Computed values

Formula & Symmetry & Case & Method & Remark & Result & expt. \\
\hline
Ta$_{2}$N & P-31m & under uniaxial strain of +2.4% in the [1-100] direction, other dimensions fixed & HSE06 hybrid DFT & - & theoretical band gap 0.00 eV & unstrained Ta2N (hexagonal, P63/mmc): band gap 0 eV (metallic, no gap) \\
Sr2WTiO6 & C2/m & -2.4% uniaxial strain along [100], other dimensions held & r2SCAN-L & - & theoretical band gap 0.00 eV & - \\
K3Rb3H4F2 & C2 & - & GGA-PBEsol & - & theoretical smallest direct gap 3.552 eV & - \\
Pb4H8N2S2 & C2/c & - & DFT-LDA & - & hole mass (harmonic mean over directions) 0.584 m_e & - \\
SiO$_{2}$ & P2$_{1}$2$_{1}$2$_{1}$ & +2% isotropic strain within the (010) plane & r2SCAN meta-GGA & - & longest distance from Si to its first shell of neighbours 1.613 Å & - \\
chlorothiazide (C$_{7}$H$_{6}$ClN$_{3}$O$_{4}$S$_{2}$) & P1 & +1.5% isotropic strain within the (001) plane & PET-OMAD-S+D3(BJ) (machine-learned potential) & - & volume 11.2 Å³/atom & unstrained C7H6ClN3O4S2 (P1): volume 11.34 Å³/atom (130 K, diffraction) \\
PbAg$_{8}$ & I4/mmm & - & r2SCAN meta-GGA & - & volume 18.5 Å³/atom & - \\
In$_{9}$AuNi$_{5}$ & P31m & - & BEEF-vdW & doubtful: it includes the strain energy of another functional's geometry & formation energy -0.09 eV/atom & - \\
ordered Cs$_{3}$Ta$_{0.5}$Nb$_{0.5}$Se$_{4}$ & P-43m & - & GGA-PBEsol & - & extinction coefficient at 193 nm 1.353 & - \\
Ag$_{3}$P$_{11}$ & Cm & at 3 GPa & HSE06 hybrid DFT & - & longest distance from Ag to its first shell of neighbours 2.579 Å; change in volume -4.733 % & - \\
PdZr$_{3}$Hf$_{3}$Sb$_{2}$ & P-62m & - & r2SCAN+rVV10 & - & volume 21.3 Å³/atom & - \\
Sc4BAs2 & I4/mmm & - & DFT-LDA & - & density of states within about 0.2 eV of the Fermi level 0.640 states/eV per atom & - \\
ordered Zn$_{0.5}$Cd$_{0.5}$Te & P-4m2 & - & GGA-PBEsol & - & electron effective mass 0.07 m_e & - \\
Ni$_{6}$Ti$_{2}$B & Fm-3m & - & MACE-MPA-0 (machine-learned potential) & - & volume 11.3 Å³/atom & - \\
Pt$_{3}$Ta$_{2}$S$_{6}$Se$_{4}$ & P3m1 & - & rev-vdW-DF2 & - & density of states within about 0.4 eV of the Fermi level 0.312 states/eV per atom & - \\
Cd$_{4}$GeTe$_{5}$ & R-3m & - & DFT-LDA & - & density of states within about 0.2 eV of the Fermi level 0.328 states/eV per atom & - \\